First-principles data

* Zr₅S₇ in P1̄, no. 2: r2SCAN meta-GGA atomic volume 20.0 Å³/atom
* LiAgHgI₄ in I4̄, no. 82: r2SCAN meta-GGA high-frequency relative permittivity 4.56
* Ti₂V₂O₇ in C2/m, no. 12: r2SCAN+U maximum magnetic moment on an individual atom 1.53 μ_B, magnetic polarization J 0.00 T, ferromagnetic stabilization energy relative to the lowest competing magnetic order -3 meV per magnetic atom
* Sc₅SiSe₄ in I4/m, no. 87: r2SCAN meta-GGA atomic volume 20.5 Å³/atom
* ZnFeCrO4 in Imma: r2SCAN, at 300 K with vibrations r2SCAN volume at 300 K including vibrational effects 10.57 Å³/atom
* ordered Mg₀.₇₅Cd₀.₂₅Se in P4̄3m, no. 215: DD-RSH-CAM with spin-orbit coupling computed band gap 3.72 eV
* Nb₃SiC in Cmcm, no. 63: r2SCAN+rVV10 magnetization M 0.00 μB/atom
* Ba₃Hf₂O₇ in I4/mmm, no. 139: r2SCAN0 formation energy -3.56 eV atom⁻¹
* NbV₂O₆ in P1, no. 1: r2SCAN+U thermal-conductivity-weighted median phonon mean free path Λ50 at 300 K (Boltzmann transport, r2SCAN with Hubbard U) 39.4 nm, four-phonon contribution to the total scattering rate of heat-carrying phonons at 300 K (BTE, r2SCAN+U) 3.2 %
* Os₃Sn₇ in Im3̄m, no. 229: r2SCAN, for the best-conducting or the mean polarisation (remark: above a zero of ε1 at 1.46 eV that is too damped to count) lowest plasmon energy (best-conducting or mean polarization) 16.95 eV
* Ca₅Au₃ in I4/mcm, no. 140: r2SCAN+rVV10 atomic volume 27.3 Å³/atom; vs experiment: volume = 27.83 Å³/atom (diffraction)
* Zr₂Te₃ in R3̄, no. 148: r2SCAN meta-GGA imaginary part of the interband dielectric function averaged over 800–2500 nm 18.5, spectrally averaged (700–1350 nm) volume-normalised absorption of a small nanosphere in water 8.5 μm² per μm³, spectrally averaged (400–700 nm) volume-normalised absorption of a small nanosphere in water 15.2 μm² per μm³
* MgCd2ZnTe4 in I-4, (103) surface: r2SCAN+rVV10 surface energy γ 0.55 J/m2
* YAl₃C₃ in P6₃/mmc, no. 194: r2SCAN meta-GGA formation energy -0.43 eV atom⁻¹
* NdBr2Cl in Pm, (101) surface: r2SCAN+rVV10 surface energy γ 0.26 J/m2
* Cu3In2GaSe6 in C2: Boltzmann equation in r2SCAN lattice thermal conductivity anisotropy κ_max/κ_min at 300 K (r2SCAN) 1.07, lowest directional κL at 300 K (r2SCAN) 5.38 W/(m K), mean relative phonon linewidth at 300 K (r2SCAN) 2.8 %, average lattice thermal conductivity at 300 K from the Boltzmann transport equation with r2SCAN 5.59 W/(m K)